Calculated properties

Task: estimate the PBE result for hexagonal CoH (No. 194).
Answer: largest site-resolved magnetic moment 1.27 μB, magnetization 1.18 T, magnitude of the spin polarisation P at the Fermi energy 71 % and FM stabilisation energy against the most favourable competing order 48 meV per magnetic atom
Measurements on CoH (Fm-3m) find an ordered moment of 1.3 μB (powder, for Co).

Task: estimate the PBE result for cubic MoMn (No. 221).
Answer: largest site-resolved magnetic moment 1.10 μB, magnetization 0.00 T, magnitude of the spin polarisation P at the Fermi energy 0.0 % and FM stabilisation energy against the most favourable competing order -27 meV per magnetic atom

Q: What does r²SCAN give for triclinic AgTaCl7 (No. 2)?
A: The largest site-resolved magnetic moment is 0.38 μB, the magnetization is 0.00 T and the FM stabilisation energy against the most favourable competing order is -1 meV per magnetic atom.

Task: estimate the r²SCAN result for NbNiAl (Cmcm) (remark: the magnetic order is undecided).
Answer: largest site-resolved magnetic moment 0.38 μB, magnetization 0.23 T, magnitude of the spin polarisation P at the Fermi energy 15 % and FM stabilisation energy against the most favourable competing order 0.0 meV per magnetic atom

Q: What does r2SCAN+rVV10 give for tetragonal BaMn2P2 (No. 139)?
A: The largest site-resolved magnetic moment is 3.67 μB, the magnetization is 0.00 T and the FM stabilisation energy against the most favourable competing order is -504.3 meV per magnetic atom.
As measured, it has an ordered moment of 4.2 μB (ThCr2Si2-type tetragonal, powder, for Mn, neutron diffraction).

Q: What does HSE06 give for tetragonal CsCoO2 (No. 122)?
A: The largest site-resolved magnetic moment is 2.82 μB, the magnetization is 0.00 T and the FM stabilisation energy against the most favourable competing order is -271 meV per magnetic atom.
In experiments on CsCoO2 (Cmce), the ordered moment is 2.628 μB (for Co, 300 K, neutron powder diffraction).

Q: What does r²SCAN give for Li6TbCd (P4/nmm) (remark: 4f moments left out; the magnetic order is undecided)?
A: The largest site-resolved magnetic moment is 0.27 μB, the magnetization is 0.04 T, the magnitude of the spin polarisation P at the Fermi energy is 5 % and the FM stabilisation energy against the most favourable competing order is -3 meV per magnetic atom.

Task: estimate the r2SCANh result for tetragonal Sr2CrOsO6 (No. 124).
Answer: largest site-resolved magnetic moment 2.32 μB, magnetization 0.00 T and FM stabilisation energy against the most favourable competing order -224 meV per magnetic atom
Experimentally, Sr2CrOsO6 (R-3) has an ordered moment of 2.03 μB (for Cr, 2 K, neutron powder diffraction) and a saturation moment per atom of 0.022 μB (polycrystal, 4.5 K, vibrating-sample magnetometry up to 35 T).